Computed values

PBEsol run on Bi2Sn3 (Pn-3m, no. 224) finished: ΔHf = 0.23 eV atom⁻¹
MACE-MPA-0+D3(BJ) (machine-learned potential) run on PtS2Se2Sn, nanosheet, uniaxially strained in-plane by +0.5%, normal to a shortest lattice vector finished: total energy per atom referenced to zero strain = 0.200 meV atom⁻¹, uniaxial stress as force per unit width (positive for tension) = 0.329 N/m
PBE+U run on Ba3CrMgO6 (C2/c, no. 15) finished: V/N = 15.3 Å³/atom
r2SCAN run on MgMn6Sn6 (P6/mmm, no. 191), treated as non-magnetic (remark: doubtful) finished: electronic DOS in a window of about ±0.4 eV centered on the Fermi energy = 1.458 states/eV per atom
PBEsol run on GeN8Si5 (I-4, no. 82) finished: static k value = 9.8
PBE run on AlGaP2 (R3m, no. 160) finished: length of lattice vector a = 3.893 angstrom, c lattice constant = 76.26 angstrom, mass per unit volume = 3.158 g cm⁻³, average nearest-neighbor distance ⟨dNN⟩ = 2.382 angstrom, shortest P nearest-neighbour distance = 2.380 angstrom, longest P bond length in the first coordination shell = 2.390 angstrom
PET-MAD-S 1.6 (machine-learned potential) run on LaAuGa3 (I-4m2) finished: elastic constant C44 = 29.00 GPa, Hill-averaged Poisson ratio = 0.321, aggregate compressional wave velocity VP = 3.732 km s⁻¹, vt (polycrystal) = 1.917 km s⁻¹, θD^el = 234.8 K
PBE+SOC run on MoW2 (I4/mmm, no. 139), lattice fixed to that of NbW2 finished: electronic DOS in a window of about ±0.2 eV centered on the Fermi energy = 0.507 states/eV per atom, Fermi velocity averaged over the Fermi surface = 6.816 10⁵ m/s
PBE0 run on In2GaAl2As5 (R3m), -3% biaxial strain in the (11-20) plane finished: calculated min. direct gap = 1.649 eV
rVV10 run on Cl2Fe, nanosheet finished: ΔHf = -0.83 eV atom⁻¹
MACE-MPA-0 (machine-learned potential) run on Li2MoO6Zr (R3, no. 146) (remark: without LO-TO splitting) finished: highest Γ-point phonon frequency = 855 1/cm
AM05 run on beta-SnTe finished: Hill shear modulus = 30.80 GPa, VRH Young's modulus = 75.51 GPa, elastic constant C11 = 134.2 GPa, elastic constant C12 = 1.74 GPa, elastic constant C44 = 17.40 GPa, Hill-averaged Poisson ratio = 0.226; vs experiment: shear modulus 19.7 GPa (ultrasonic pulse echo), Young's modulus 51.2 GPa (ultrasonic pulse echo), C11 112.5 GPa (298 K), C12 7.5 GPa (298 K), C44 11.72 GPa (298 K), Poisson's ratio 0.267 (isotropic average of measured elastic constants)
PBE0@PBE run on rhombohedral perovskite AlBiO3, ε_biax = +1% in the (0001) plane finished: calculated band gap = 4.86 eV
PBE run on AlCoTa (Cmmm, no. 65) finished: V/N = 14.3 Å³/atom
PBEsol run on InNbS4 (R-3m, no. 166), 10 GPa finished: V/N = 17.9 Å³/atom
PBEsol run on CrReS6 (P4/m, no. 83) finished: mass per unit volume = 4.725 g cm⁻³, average nearest-neighbor distance ⟨dNN⟩ = 2.162 angstrom, length of lattice vector a = 5.819 angstrom, c lattice constant = 4.468 angstrom, ⟨d⟩ from the Cr site to its 6 NNs = 2.246 angstrom
AM05 run on HfO4Si (Cmmm, no. 65), ε_biax = +2.4% in the (001) plane finished: total energy per atom referenced to zero strain = 15.41 meV atom⁻¹, ⟨σ∥⟩ (tension positive) = 10.09 GPa
PBEsol run on Fe (Fm-3m, no. 225) (remark: doubtful) finished: electronic DOS in a window of about ±0.2 eV centered on the Fermi energy = 1.599 states/eV per atom, Fermi velocity averaged over the Fermi surface = 3.787 10⁵ m/s, Hill shear modulus = 196.4 GPa, VRH Young's modulus = 488.3 GPa, elastic constant C11 = 474.7 GPa, elastic constant C12 = 237.7 GPa; vs experiment: Fe (Im-3m): shear modulus 81.4 GPa (polycrystal, 293 K, soft); Fe (bcc, Im-3m): Young's modulus 211.4 GPa
PBE run on Ge3PbSi2 (C222, no. 21), ε_biax = -3% in the (010) plane finished: V/N = 24.2 Å³/atom
MACE-MPA-0 (machine-learned potential) run on Hf3N2O3 (Cmcm), +2.25% uniaxial strain along [001], other dimensions held finished: total energy per atom referenced to zero strain = 6.065 meV atom⁻¹, uniaxial tensile stress (negative in compression) = 5.978 GPa
r2SCAN run on As2Cu3I2Ta (Cmm2, no. 35) finished: ΔHf = -0.16 eV atom⁻¹
PBE+D3(BJ) run on PtS2 (P-3m1, no. 164), ε_biax = +1% in the (0001) plane finished: length of lattice vector a = 3.615 angstrom, c lattice constant = 4.597 angstrom, mass per unit volume = 8.275 g cm⁻³, average nearest-neighbor distance ⟨dNN⟩ = 2.400 angstrom, shortest Pt nearest-neighbour distance = 2.400 angstrom, longest Pt bond length in the first coordination shell = 2.400 angstrom; vs experiment: unstrained PtS2 (CdI2 type, P-3m1): a = 3.544, c = 5.029 Å; unstrained PtS2 (hexagonal, P-3m1): density 7.66 g/cm³ (powder)
LDA run on Cd2S2SeZn (I-4m2, no. 119) finished: V/N = 23.3 Å³/atom
r2SCAN run on LiNbS3 (R3c, no. 161) finished: hole effective mass mh* harmonically averaged over directions = 0.821 m_0